Computed values

| Compound | Space group | System | experiment | Theory | Volume [Å³ per atom] |
|---|---|---|---|---|---|
| rhombohedral InO<sub>6</sub>Sc<sub>3</sub> | R-3, #148 | - | - | GGA-PBEsol | 13 |
| trigonal Al<sub>2</sub>GeRu<sub>2</sub> | P-3m1, #164 | - | - | BEEF-vdW | 16 |
| cubic GaSc<sub>3</sub> | Pm-3m, #221 | - | - | SevenNet-0 (machine-learned potential) | 21 |
| monoclinic NbSTe | P2/m, #10 | - | - | vdW-DF3-opt1 | 23 |
| cubic AlHfIr<sub>2</sub> | Fm-3m, #225 | - | - | r²SCAN | 16 |
| monoclinic AlGa<sub>2</sub>PTe<sub>3</sub> | Cm, #8 | - | - | r²SCAN | 28 |
| Mg2Zn3S2Te3 | R3m | - | - | LDA | 26 |
| tetragonal CuMoRu<sub>2</sub> | P4/mmm, #123 | - | - | r²SCAN | 14 |
| rhombohedral digallium tritelluride (Ga<sub>2</sub>Te<sub>3</sub>) | R-3m, #166 | - | - | rVV10 | 28 |
| monoclinic arsenic (As) | C2/m, #12 | - | As (R-3m): volume 21.52 Å³/atom (299 K, diffraction) | r²SCAN+D4 | 22 |
| tetragonal Cu<sub>2</sub>GaInS<sub>4</sub> | I-4, #82 | uniaxial strain ∥ [110]: -0.75% | - | HSE06 | 20 |
| tetragonal CoRuY<sub>4</sub> | I422, #97 | - | - | GGA-PBEsol | 23 |
| orthorhombic PPtSr<sub>2</sub> | Amm2, #38 | - | - | HSE06 | 27 |
| MgZn3O4 | P-4m2 | - | - | revTPSS | 12 |
| trigonal MgPb<sub>3</sub>S<sub>4</sub> | P3m1, #156 | - | - | vdW-DF-cx | 31 |
| Mn3Pd | Pm-3m | - | - | optB86b-vdW | 12 |
| orthorhombic tantala (Ta<sub>2</sub>O<sub>5</sub>) | Cmmm, #65 | pressure: 9 GPa | Ta2O5 (Pmmm) at ambient pressure: volume 12.73 Å³/atom (diffraction) | HSE06 | 13 |
| CuAl2-type Ta2Ni | I4/mcm | +3% biaxial strain in the (001) plane | unstrained Ta2Ni (I4/mcm): volume 15.69 Å³/atom (diffraction) | r²SCAN | 16 |
| ZnIn4As4Se | R3m | - | - | r²SCAN | 27 |
| orthorhombic BrIOSr<sub>2</sub> | Ima2, #46 | biaxially strained by +1.5% in the (100) plane | - | MACE-MPA-0 (machine-learned potential) | 32 |
| PtCd2 | Fm-3m | - | - | r²SCAN-L | 22 |
| TiW2Ga | P4/mmm | - | - | r²SCAN+SOC | 16 |
| HfAgInSn | Pmmm | - | - | vdW-DF-cx | 20 |
| RbNaS | P4/nmm | -1% uniaxial strain along [001] | unstrained RbNaS (P4/nmm): volume 27.78 Å³/atom (diffraction) | PBEsol+D3(BJ) | 25 |